Computed values

At the r2SCAN level, LiGdMgSn (space group No. 216) shows a highest magnetic moment on any atom of 7.45 μ_B, a μ_0M_s of 0.00 T, a magnitude of the spin polarization at the Fermi level of 0.0 % and an energy change from FM to the most stable non-FM ordering of -93 meV per magnetic atom.

At the r2SCAN+rVV10 level, KTaS3 (space group No. 33) shows a ΔE_f of -1.29 eV per atom.

At the r2SCAN+rVV10 level, Mo3SeS3 (space group No. 148) shows a Fermi-level density of states of 0.576 per eV per atom.

According to r2SCAN, YNiSi (space group P-6m2) has a mean atomic volume of 18.2 Å³ per atom.

According to r2SCAN, TiTaAlC (space group P-3m1) has a modulus of rigidity of 128.6 GPa and a Young modulus of 310 GPa.

According to PBE, HoZrS2 (space group No. 166) has a theoretical density of 6.93 g/cc, an energy relative to competing phases of 135 meV per atom and a Fermi-level density of states of 0.47 per eV per atom.

At the PBE level, Ni6PdPt (space group No. 187) shows a ΔE_f of 0.00 eV per atom.

As measured, CuFeS2 (I-42d) has a smallest direct gap of 0.76 eV (film, spectroscopic ellipsometry). At the r2SCAN level, CuFeS2 (copper iron sulfide) (space group No. 160) shows a calculated minimum direct band gap of 0.16 eV.

According to r2SCAN+rVV10, Ag3Au5S4 (space group No. 1) has a ΔE_f of -0.07 eV per atom.

At the HSE06 level, cubic double perovskite Ba2AgIO6 shows a calculated bandgap of 1.60 eV.

At the r2SCAN+rVV10 level, CsPaSe3 (space group No. 194) shows a theoretical density of 5.65 g/cc, an energy relative to competing phases of 16 meV per atom and an atomisation energy per atom of 4.77 eV per atom.

At the r2SCAN level, LaYbO3 (space group Pnma) shows a magnetic moment per atom of 0.20 μB/atom.